| Compound | Space group | Method | Volume [Å³/atom] | lab value |
|---|---|---|---|---|
| Na2AlMoO4 | C2/m | r²SCAN+U | 10 | - |
| CuHgPS4 | I-4 | r²SCAN+rVV10 | 20 | - |
| Ag₂PaF₇ | C2/c | r²SCAN+rVV10 | 13 | - |
| Hg₃Te₂Cl₂ | I2₁3 | r²SCAN+rVV10 | 29 | volume 29.01 Å³/atom (diffraction) |
| K₂TlInI₄ | Fmmm | DFT (r2SCAN) | 49 | - |
| NaPt2BeB | Fdd2 | DFT-PBE | 15 | - |
| CaCo | P63/mmc | DFT (r2SCAN) | 23 | - |
| FeMo(SO₄)₃ | Pc | DFT (r2SCAN) | 13 | - |
| CsKMgPb | P4/nmm | DFT (r2SCAN) | 51 | - |
| Cs₂Ag₂TiS₄ | P4₂/mcm | r²SCAN+rVV10 | 27 | volume 27.35 Å³/atom (153 K, diffraction) |
| Rb2LiIrBr6 | Fm-3m | r²SCAN+rVV10 | 28 | - |
| V2MoO6F4 | P21 | r²SCAN+rVV10 | 12 | - |
| Fr₂Rb₂V₃F₁₀ | I4/mmm | r²SCAN+U | 17 | - |
| PmLuO₃ | Cm | DFT (r2SCAN) | 14 | - |
| MnVI₅ | P1̄ | r²SCAN+U+rVV10 | 35 | - |
| manganese ferrite (MnFe₂O₄) | Pmma | DFT (r2SCAN) | 11 | MnFe2O4 (Fd-3m): volume 10.96 Å³/atom (diffraction) |
| K₂NiF₅ | Immm | r²SCAN+U | 18 | - |
| calcium hexafluorotitanate (CaTiF₆) | Fm3̄m | r²SCAN+U | 18 | CaTiF6 (R-3m): volume 16.99 Å³/atom (diffraction) |
| BaAg | Pnma | DFT (r2SCAN) | 36 | volume 35.86 Å³/atom (diffraction) |
| GdScGe | I4/mmm | DFT (r2SCAN) | 24 | - |
| Ba₅Co₂Nb₂O₁₄ | P3̄m1 | r²SCAN+U | 15 | - |
| Be3P2 | P42/nmc | HSEsol | 13 | - |
| BaZnCl₄ | I4₁/a | r²SCAN+rVV10 | 27 | BaZnCl4 (Pbcn): volume 28.37 Å³/atom (diffraction) |
| calcite-type AlBO3 | R-3c | r²SCAN0 | 8 | volume 7.91 Å³/atom (diffraction) |